Simulation summary

[r2SCAN+rVV10] ScInSe3 (space group R3m): formation energy from the elements = -1.30 eV atom⁻¹
[r²SCAN] cubic TiCr₂Al (space group #225): atomic volume = 14.7 Å3/atom
[r²SCAN] MnAl3Ge (space group I4/mmm): volumetric mass density = 4.44 g/cm³, decomposition energy (negative if stable) = 150 meV/atom, cohesive energy per atom = 3.60 eV atom⁻¹, density of states at the Fermi level = 0.45 per eV per atom
[r2SCAN+rVV10] BeAl2Sn2N4 (space group Pmc21): atomic volume = 12.8 Å3/atom
[r²SCAN] orthorhombic Cs₄CuAlTe₄ (space group #23): volumetric mass density = 4.38 g/cm³, decomposition energy (negative if stable) = 24 meV/atom, cohesive energy per atom = 2.96 eV atom⁻¹
[r2SCAN+rVV10] monoclinic Y₂MoO₅(O₂) (space group #4): theoretical energy band gap = 2.91 eV
[r²SCAN] rhombohedral Fe₅Be₁₉Al₅B (space group #160): formation energy from the elements = -0.19 eV atom⁻¹
[r2SCAN+U] VP2O6 (space group C2/c): total magnetic moment per atom = 0.00 μB per atom
[r²SCAN] orthorhombic LaAg (space group #63): atomic volume = 28.7 Å3/atom; vs measured: LaAg (Pm-3m): volume 26.58 Å³/atom (diffraction)
[HSE] IrTeO6 (space group R-3): theoretical energy band gap = 1.01 eV
[r²SCAN] monoclinic Cu₃O₄ (space group #14) (remark: the magnetic order is undecided): largest site-resolved magnetic moment = 0.21 μB, μ0M = 0.13 T, absolute DOS spin polarization at EF = 52 %, energy advantage of parallel spin alignment over the best alternative arrangement = 2 meV per magnetic atom
[r2SCAN+U] monoclinic CoScZrO₅ (space group #14): theoretical energy band gap = 2.90 eV
[r2SCAN+U] triclinic Cu₂FeF₆ (space group #2): atomic volume = 14.1 Å3/atom
[r²SCAN] GdCu3O3 (space group P63/mmc): total magnetic moment per atom = 0.10 μB per atom
[GGA-PBEsol] orthorhombic FeSi₂P₃ (space group #44): volumetric mass density = 3.29 g/cm³, decomposition energy (negative if stable) = 280 meV/atom, density of states at the Fermi level = 0.21 per eV per atom
[r2SCAN+U] R-phase bismuth ferrite: largest site-resolved magnetic moment = 3.90 μB, μ0M = 0.00 T, energy advantage of parallel spin alignment over the best alternative arrangement = -210 meV per magnetic atom; vs measured: ordered moment 3.75 μB (R3c, for Fe); BiFeO3 (R3c): saturation magnetisation 0.03213 T (298 K, weak ferromagnetism of thin film, fields up to 10 kOe, VSM)